DFT results

crystal  space group  case  method  volume [Å³/atom]  expt.
GeSiO₄  P4̄2₁m  -2.4% biaxial strain in the (100) plane  PET-OMat-S (machine-learned potential)  9  -
Nb₃MoS₇Se  P3m1  -  GFN1-xTB (tight binding)  17  -
Ti₂NbN₃  I4/mmm  -  GGA-PBEsol  10  -
GeSi₂  Imm2  -  GGA-PBE  21  -
ZnSnO3  R32  started as R32  GGA-PBEsol  11  -
YInSiGeO₇  P1  -  MACE-MPA-0 (machine-learned potential)  13  -
HfTiO4  Pmn21  -  GGA-PBE  19  -
In₂GaAlO₆  R3  -1.2% biaxial strain in the (0001) plane  GGA-PBEsol  11  -
Cr3Si-type Nb₃Al  -  -0.5% uniaxial strain along [110]  PET-OMat-S (machine-learned potential)  18  -
Ge8SiC  Imm2  -  LDA  19  -
YIn₂GaN₄  I4/mmm  -  GGA-PBE  13  -
KMn4Fe3O12  Im-3  -  PBE+U  10  -
TaNbAsP  Imm2  +0.8% uniaxial strain along [010]  PET-OMat-S (machine-learned potential)  17  -
Sn4AlInN2  P-6m2  -  GGA-PBEsol  19  -
Ga₇AlSb₈  P4̄m2  -  PET-OMat-S (machine-learned potential)  30  -
K₆ZnSe₄  P6₃mc  at 0.5 GPa  r²SCAN  32  -
orthorhombic LaTaO₄  -  -  SevenNet-l3i5 (machine-learned potential)  14  volume 13.63 Å³/atom (diffraction)
TaNbN2  Pmm2  at 15 GPa  LDA  10  -
Ni₃Ag₃Sn₂  R3m  -  MACE-MPA-0 (machine-learned potential)  16  -
HfTi₃Si₄  P2₁/m  -2.25% uniaxial strain along [100]  r²SCAN  15  -
KBiHf₂O₆  Pmm2  at 10 GPa  GGA-PBEsol  13  -
MgIn₂Se₄  Fd3̄m  -  PET-OMat-S (machine-learned potential)  27  -
ZrWSiN  R3m  -  LDA  14  -
In₃AsSb₂  Imm2  at 4 GPa  PET-OMat-S (machine-learned potential)  31  -
YTaO₄  P4̄m2  at 2.5 GPa  GGA-PBE  12  YTaO4 (P2/c) at ambient pressure: volume 12.21 Å³/atom (diffraction)
GaAl₂P₃  C222  -  PET-MAD-S 1.6+D3(BJ) (machine-learned potential)  20  -
Ba₄ZrSnO₈  C2/m  -  LDA  16  -
ZrWO₂  P6̄  at 8 GPa  MACE-MPA-0 (machine-learned potential)  12  -
MoNbN₂  P6̄m2  -  GGA-PBE  10  -
Ga₆PAs₂Sb₃  Pm  -  GGA-PBE  26  -
SrAg₂  Imma  +3% biaxial strain in the (001) plane  GGA-PBE  27  unstrained SrAg2 (Imma): volume 25.57 Å³/atom (diffraction)
WMoO₆  P4/nmm  -  GGA-PBE  14  -